First-principles data

- MnNi₅ (space group Cmmm): r2SCAN meta-GGA ρ_calc 8.78 g/cc, formation energy with respect to competing phases 7 meV per atom, cohesion energy 4.53 eV/atom, total density of states (TDOS) at EF 0.63 per eV per atom
- ThCr2Si2-type LaCo2Si2 (space group I4/mmm), (001) surface: r2SCAN meta-GGA electron work function 1.76 eV
- W₂MnB₂ (space group P4/mbm): r2SCAN meta-GGA mean atomic volume 10.6 A^3/atom [observed: volume 10.58 Å³/atom (diffraction)]
- KNaSO₄ (space group P3m1): r2SCAN meta-GGA B0 40 GPa
- CsLiMgS2 (space group I-4m2): r2SCAN meta-GGA heat of formation -1.60 eV/atom
- Ca₂ZnN (space group Cmcm): r2SCAN meta-GGA heat of formation -0.66 eV/atom
- beta-Sr₂CrO₄: r²SCAN+U (remark: the magnetic order is undecided) net magnetic moment μ 0.00 μ_B/atom
- CdI2-type magnesium iodide(0001) surface: r²SCAN+rVV10 ionisation energy 6.72 eV
- CaMnSi₂O₆ (space group C2/c): r²SCAN+U shear modulus of elasticity 58 GPa, Young's modulus E 147 GPa
- ordered InSb₀.₇₅P₀.₂₅ (space group Pmm2): HSE06 hybrid DFT computed min. direct gap 0.23 eV, ρ_calc 5.47 g/cc, formation energy with respect to competing phases 30 meV per atom
- TlTaS₃ (space group Pnma): HSE06+D3 heat of formation -0.89 eV/atom
- Li3FeSiO5 (space group Pna21): the RPA on the spins' coupling (on r²SCAN+U's orbitals) RPA energy gain of ferromagnetic over antiparallel alignment -170 meV per magnetic atom, superexchange interaction via one bridging anion in the random-phase approximation -85.2 meV